Computed values

Q: What does MACE-MPA-0 (machine-learned potential) give for B33 NiTi (space group Cmcm, #63) (-0.5% isotropic strain within the (001) plane)?
A: The lowest optical-branch frequency at the BZ center (negative for an imaginary mode) is 136.8 cm-1.

Task: estimate the rVV10 result for NaLiCdSnTe4 (space group I-4) (remark: doubtful: the cell and its end members may not have kept one structure).
Answer: ΔH_mix relative to Na₂CdSnTe₄ (I-4) and Li₂CdSnTe₄ (I-4) -2.079 meV/atom

Q: What does PBEsol give for AlBr₂I (space group Cmcm, #63)?
A: The crystal density is 4.204 g/cc, the nearest-neighbor distance averaged over all atoms is 2.619 Å, the lattice parameter a is 3.477 Å, the cell parameter along the b axis is 13.19 Å, the lattice parameter c is 10.80 Å and the ⟨d_NN⟩ (Al site, 9-fold coordination) is 3.002 Å.

Q: What does rVV10 give for Ta₂CdCl₆ (space group C2/m, #12) (remark: without LO-TO splitting)?
A: The highest phonon wavenumber at q = 0 (without LO–TO splitting) is 341 cm-1.

Q: What does HSE06+D3(BJ) give for SiGeBi₂Se₆ (space group P31m, #157)?
A: The hole effective mass m_h* harmonically averaged over directions is 0.326 m0, the polycrystalline shear modulus in the Voigt-Reuss-Hill approximation is 17.52 GPa, the VRH Young's modulus is 44.69 GPa, the max. Γ phonon freq. (computed cell) is 462.3 cm-1, the ΔH_mix relative to SiBiSe₃ (P-31m) and GeBiSe₃ (P-31m) is -1.061 meV/atom and the VRH Poisson's ratio is 0.276.

Q: What does PBEsol give for Ba₂ZnO₂Br₂ (space group C2/m, #12)?
A: The V/N is 24.1 Å³ per atom.

Task: estimate the PET-MAD-S 1.6 (machine-learned potential) result for LiCaN (space group P4₂/mmc, #131).
Answer: V/N 15.3 Å³ per atom

Q: What does r²SCAN give for FeCoNi₂ (space group P4/mmm, #123) (-2% isotropic strain within the (001) plane)?
A: The V/N is 10.6 Å³ per atom.

Task: estimate the HSE06 result for Cs₃TaS₂Se₂ (space group Fmm2, #42) (-1% isotropic strain within the (001) plane).
Answer: V/N 39.5 Å³ per atom

Task: estimate the r²SCAN result for TaVO₅ (space group P-1, #2) (remark: without LO-TO splitting).
Answer: highest phonon wavenumber at q = 0 (without LO–TO splitting) 958 cm-1

Task: estimate the HSE06 result for LiLa₂FeO₆ (space group R-3, #148) (remark: not the ground state).
Answer: net magnetic moment μ 0.30 μB/atom

Task: estimate the PBEsol result for LaCo₄Ga (space group Cmmm, #65).
Answer: computed band gap 0.00 eV

Q: What does r²SCAN+rVV10 give for Sr2Ru4Ge2AsP (space group Amm2) (+2% biaxial strain in the (100) plane, other dimensions held) (remark: doubtful)?
A: The DOS near E_F (about ±0.2 eV) is 0.434 states/eV per atom.

Q: What does r²SCAN give for GaAl₄As₅ (space group I-4, #82) (remark: doubtful)?
A: The average electron effective mass is 0.32 m0.

Q: What does PET-OMAD-S (machine-learned potential) give for SrMgZn₂Ga₂ (space group P-3m1, #164)?
A: The polycrystalline shear modulus in the Voigt-Reuss-Hill approximation is 28.56 GPa, the VRH Young's modulus is 71.70 GPa, the C11 is 105.9 GPa, the C12 is 38.22 GPa, the C13 is 21.86 GPa and the C33 is 74.62 GPa.

Task: estimate the PET-OMAD-S (machine-learned potential) result for ScYN₂ (space group Cmmm, #65).
Answer: polycrystalline shear modulus in the Voigt-Reuss-Hill approximation 131.6 GPa, VRH Young's modulus 314.7 GPa, VRH Poisson's ratio 0.196, aggregate compressional wave velocity V_P 8.134 km s⁻¹, polycrystalline transverse sound velocity 5.002 km s⁻¹ and Debye temperature from elastic constants 702.9 K

Q: What does MS2 give for ZrPdAl₂ (space group Cmcm, #63) (remark: doubtful: it includes the strain energy of another functional's geometry)?
A: The formation energy per atom is -0.75 eV/atom.

Task: estimate the PET-OMat-S (machine-learned potential) result for SrGaAlTe₄ (space group P4/nbm, #125).
Answer: polycrystalline shear modulus in the Voigt-Reuss-Hill approximation 12.98 GPa, VRH Young's modulus 32.47 GPa, C11 32.55 GPa, C12 16.88 GPa, C13 11.01 GPa and C33 54.77 GPa

Q: What does PBEsol give for SrAg₆F₈ (space group R-3, #148)?
A: The lowest optical-branch frequency at the BZ center (negative for an imaginary mode) is 38.59 cm-1.

Q: What does r²SCAN give for LiAlSe₂ (space group I-42d, #122)?
A: The V/N is 23.2 Å³ per atom.

Task: estimate the LDA result for C54 TiSi2 (space group Fddd) (-1% biaxial strain in the (010) plane).
Answer: computed band gap 0.00 eV
Experiment gives unstrained TiSi2 (Fddd) a band gap of 0 eV (a metal, no gap).

Task: estimate the PET-OMat-S (machine-learned potential) result for Sr₄BiTe₂Br (space group I4/mmm, #139).
Answer: V/N 38.0 Å³ per atom

Task: estimate the HSE06 result for CdInAsS (space group R3m).
Answer: V/N 27.1 Å³ per atom

Task: estimate the PBEsol result for Mg₃N₂ (space group R-3c, #167) (uniaxially strained by -1% along [0001]).
Answer: lowest optical-branch frequency at the BZ center (negative for an imaginary mode) 222.0 cm-1, directionally averaged lattice thermal conductivity κ_L at room temperature 14.86 W/(m K), phonon thermal conductivity κ_ph in the plane normal to c at room temperature 14.39 W/(m K), lattice thermal conductivity κ_L along c at room temperature 15.80 W/(m K) and average κ_L at room temperature (isotopically pure) 15.51 W/(m K)

Q: What does r²SCAN+rVV10 give for BaBi₂S₄ (space group R-3m, #166)?
A: The formation energy per atom is -1.01 eV/atom.

Q: What does r²SCAN give for Sr2Sc2O5 (space group P4/mmm)?
A: The lowest optical-branch frequency at the BZ center (negative for an imaginary mode) is -30.13 cm-1, the ⟨ε_∞⟩ is 3.926, the mean long-wavelength refractive index is 1.982 and the birefringence (n_e − n_o) is -0.046.

Q: What does r²SCAN give for V₃RuN (space group Pm-3m, #221)?
A: The crystal density is 7.516 g/cc, the nearest-neighbor distance averaged over all atoms is 2.110 Å, the lattice parameter a is 3.897 Å and the ⟨d_NN⟩ (Ru site, 12-fold coordination) is 2.756 Å.

Q: What does rVV10 give for Bi₃InS₆ (space group R3m, #160) (+4.5% isotropic strain within the (0001) plane)?
A: The computed band gap is 0.32 eV.

Task: estimate the HSE06 result for AgCuSb (space group F-43m) (-1.5% biaxial strain in the (001) plane).
Answer: computed band gap 0.00 eV

Q: What does PET-OMAD-S (machine-learned potential) give for HfNbV₂C₄ (space group Pmm2, #25)?
A: The formation energy per atom is -0.61 eV/atom.

Task: estimate the PBEsol result for IrSnTe₄ (space group C2/m, #12).
Answer: formation energy per atom -0.22 eV/atom

Task: estimate the WC result for MgHfIrIn (space group F-43m, #216).
Answer: hole effective mass m_h* harmonically averaged over directions 0.557 m0